DFT results

We ran PBE+D3(BJ) on a two-dimensional structure of BrCdI (space group P3m1) (1 layer thick) (remark: doubtful) and found that its IP is 6.46 eV. We ran HSE06@PBE on the (10-10) surface of wurtzite MgSe (space group P63mc) (18.3 Å film) and found that its IP is 6.86 eV. When the (100) surface of InGa2PAs2 (space group I-4m2) (4.0 Å film) is calculated with PET-OMat-S (machine-learned potential), the surface energy σ is 0.43 J/m². When CdCuHfO6Sn (space group R3) is calculated with PBEsol, the magnetic moment is 0.10 μ_B/atom. We ran AM05 on the (110) facet of Cu (copper) (space group Fm-3m) (3.8 Å thick film) and found that its work function is 4.43 eV. When it is measured, the work function is 4.5 eV (single crystal, (110) face, angle-resolved photoemission). We ran MACE-MPA-0 (machine-learned potential) on neutral Hf_{Zr} in Ba3HfO9Zr2 (space group P2/m) (30-atom supercell, referenced to the pure elements) and found that its defect formation enthalpy ΔHf is -0.72 eV. When a two-dimensional structure of BrPZn2 (space group P3m1) (1 layer thick) is calculated with PBEsol+D3(BJ), the cleaving energy is 0.50 J/m². We ran PBEsol on Ag_{Cu} (site 1 of 2) in Cu3Ti-type Cu3Sn (16.7% Ag doping) and found that its lattice parameter a is 4.314 Å, its lattice constant b is 5.684 Å, its cell length c is 4.774 Å, its doped-site bond distance d_avg, averaged over the 12 nearest neighbours is 2.807 Å and its per-atom volume change ΔV/V0 is 5.640 %. When a (001)-oriented cubic palladium diselenide surface (6.2 Å thick film) is calculated with MACE-MPA-0 (machine-learned potential), the surface energy σ is 0.17 J/m². When a (110)-oriented ordered W0.5Mo0.5N surface (space group I4mm) (8.0 Å thick film) is calculated with PET-OMat-S (machine-learned potential), the surface energy σ is 1.79 J/m². When orthorhombic Al6Mn is calculated with SCAN, the mean density of states in a window of roughly ±0.4 eV centred on EF is 0.299 states/eV per atom. We ran PBE0@PBE on a two-dimensional structure of O2PbSn (space group P4/nmm) (1 layer thick) (remark: doubtful) and found that its electron affinity (EA) is 2.55 eV. When a two-dimensional structure of orthorhombic germanium monosulfide (space group Pnma) (1 layer thick) is calculated with PBE0@PBE, the calculated direct band gap is 3.175 eV. As measured, bulk GeS (Pnma) has a smallest direct gap of 1.59 eV (single crystal, 295 K, photoreflectance). When a neutral F interstitial in MgMn4O6 (space group P-1) (33-atom cell) is calculated with r²SCAN, the total spin moment ms of the cell is 5 μ_B and the largest atomic spin magnetic moment is 3.883 μ_B. We ran PBE on AlAs2Ga2Sb (space group I-4m2) and found that its Hill shear modulus is 35.32 GPa, its polycrystalline Young's modulus (Hill) is 87.56 GPa, its elastic tensor component C11 is 110.6 GPa, its elastic tensor component C12 is 19.10 GPa and its elastic tensor component C13 is 39.28 GPa. We ran HSE06 on a two-dimensional structure of SbBr3 (antimony tribromide) (space group C2/m) (4 ML) and found that its electron affinity (EA) is 4.13 eV.